First-principles data

PET-OMat-S (machine-learned potential) run on Ag5Al6 intermetallic (Immm, no. 71), pressurized to 4.5 GPa (remark: doubtful: it relaxed to a cell whose proportions differ from the given one's by over 8%) finished: volume = 16.8 Å³ per atom
DFT-PBEsol run on FeCo3Si2 (C2/m) finished: volume = 10.5 Å³ per atom
DFT-PBEsol run on mercury telluride (HgTe) (P6_3/mmc, no. 194), pressurized to 1 GPa finished: volume = 32.7 Å³ per atom [experimental value: HgTe (F-43m) at ambient pressure: volume 34.01 Å³/atom (diffraction)]
PET-MAD-S 1.6 (machine-learned potential) run on hafnium ruthenium germanide (HfRu4Ge3) (Pmmm, no. 47) finished: volume = 14.5 Å³ per atom
DFT-PBEsol run on Mg8Cu5AuGe2 (C2/m) finished: volume = 16.2 Å³ per atom
DFT-PBEsol run on alpha-B (R-3m), -0.8% uniaxial strain along [11-20] finished: volume = 7.1 Å³ per atom [experimental value: unstrained B (R-3m): volume 7.32 Å³/atom (diffraction)]
DFT-PBEsol run on Fe5Co2Pd intermetallic (I-4m2, no. 119) finished: volume = 11.7 Å³ per atom
DFT-PBEsol run on BaHgCu2P2 (P-3m1) finished: volume = 19.0 Å³ per atom
DFT (r2SCAN) run on BaBiPO6 (P312, no. 149) finished: volume = 14.6 Å³ per atom
DFT (r2SCAN) run on Pt3Zn7 intermetallic (Amm2, no. 38) finished: volume = 14.3 Å³ per atom
PET-OMat-S (machine-learned potential) run on Mo2Ag3Co3 intermetallic (Amm2, no. 38), -3% uniaxial deformation along [010] finished: volume = 14.7 Å³ per atom
vdW-DF-cx run on BaLa2Ir intermetallic (R-3m, no. 166), +1% equibiaxial strain in (0001) finished: volume = 37.2 Å³ per atom